Calculated properties

r²SCAN run on AlCdCuS3 (space group #8) (remark: without LO-TO splitting) finished: highest-frequency Γ mode without LO–TO splitting = 469 cm^-1
PET-OMAD-S (machine-learned potential) run on dimanganese phosphide (Mn2P) (space group #140), +3.6% shear deformation between [001] and [110] (remark: without LO-TO splitting) finished: highest-frequency Γ mode without LO–TO splitting = 551 cm^-1
HSE run on Zn2Cd2CaTe5 (space group #160), under uniaxial strain of +0.75% in the [0001] direction (remark: without LO-TO splitting) finished: highest-frequency Γ mode without LO–TO splitting = 229 cm^-1
r²SCAN run on Hf3GeO8 (space group #215) (remark: without LO-TO splitting) finished: highest-frequency Γ mode without LO–TO splitting = 763 cm^-1
GGA-PBEsol run on InIrBe4 (space group #216) (remark: without LO-TO splitting) finished: highest-frequency Γ mode without LO–TO splitting = 673 cm^-1
PET-OMAD-S (machine-learned potential) run on Al3P2As (space group #12) (remark: without LO-TO splitting) finished: highest-frequency Γ mode without LO–TO splitting = 443 cm^-1
PET-MAD-S 1.6 (machine-learned potential) run on SrMgNI (space group P-3m1) (remark: without LO-TO splitting) finished: highest-frequency Γ mode without LO–TO splitting = 475 cm^-1
GGA-PBEsol run on PtHfSr2O6 (space group #12), under biaxial strain of +1.5% in the (001) plane (remark: without LO-TO splitting) finished: highest-frequency Γ mode without LO–TO splitting = 789 cm^-1
LDA run on Hg5Se2Te3 (space group R3m) (remark: without LO-TO splitting) finished: highest-frequency Γ mode without LO–TO splitting = 173 cm^-1
PET-OMat-S (machine-learned potential) run on cubic barium difluoride (space group #225), +1.6% (110) biaxial strain, out-of-plane dimension fixed (remark: without LO-TO splitting) finished: highest-frequency Γ mode without LO–TO splitting = 226 cm^-1 [experiment: unstrained BaF2 (fluorite, Fm-3m): highest zone-centre phonon = 240.9 cm⁻¹ (single crystal, 300 K, Raman spectroscopy)]
MACE-MPA-0 (machine-learned potential) run on In2Pd (space group #225) (remark: without LO-TO splitting) finished: highest-frequency Γ mode without LO–TO splitting = 133 cm^-1
SevenNet-l3i5 (machine-learned potential) run on Li2Sr2SSeF2 (space group #99) (remark: without LO-TO splitting) finished: highest-frequency Γ mode without LO–TO splitting = 423 cm^-1
GGA-PBEsol run on Ga3B2As5 (space group R3m) (remark: without LO-TO splitting) finished: highest-frequency Γ mode without LO–TO splitting = 644 cm^-1
r²SCAN run on InLiCs2Cl6 (space group #225), at 1 GPa (remark: without LO-TO splitting) finished: highest-frequency Γ mode without LO–TO splitting = 292 cm^-1 [experiment: InLiCs2Cl6 (R-3m) at ambient pressure: highest zone-centre phonon = 321 cm⁻¹ (powder, Raman)]
PET-OMAD-S (machine-learned potential) run on PtAg2BaSi (space group #107) (remark: without LO-TO splitting) finished: highest-frequency Γ mode without LO–TO splitting = 357 cm^-1
HSE06+D3(BJ) run on copper(II) metasilicate (CuSiO3) (space group #51), under biaxial strain of -1% in the (001) plane (remark: not the ground state; without LO-TO splitting) finished: highest-frequency Γ mode without LO–TO splitting = 1119 cm^-1